{"compound": "Na2 O6 Te1 Ti1", "space_group": "No. 146", "method": "r2SCAN", "volume [Å^3/atom]": 12.3}
{"compound": "Ga1 In1 O3", "space_group": "No. 169", "method": "PBEsol", "volume [Å^3/atom]": 15.8, "observed": "Ga1 In1 O3 (P63/mmc): volume = 11.42 Å³/atom (diffraction)"}
{"compound": "C2 Ga1 Hf4 In1", "space_group": "No. 12", "method": "r2SCAN", "volume [Å^3/atom]": 16.9}
{"compound": "Nb2Co3Sn", "space_group": "P63/mmc", "method": "r2SCAN", "volume [Å^3/atom]": 14.1}
{"compound": "Li4 O5 Se1", "space_group": "No. 15", "method": "HSE06", "volume [Å^3/atom]": 9.6}
{"compound": "Au2AgZn", "space_group": "P4/mmm", "method": "PBEsol", "volume [Å^3/atom]": 16.1}
{"compound": "Mg5Pd4Sn", "space_group": "P4/mmm", "method": "PBEsol", "volume [Å^3/atom]": 17.1}
{"compound": "Sc3Ir2Cu", "space_group": "P4/mmm", "method": "PET-OMAD-S (machine-learned potential)", "volume [Å^3/atom]": 16.4}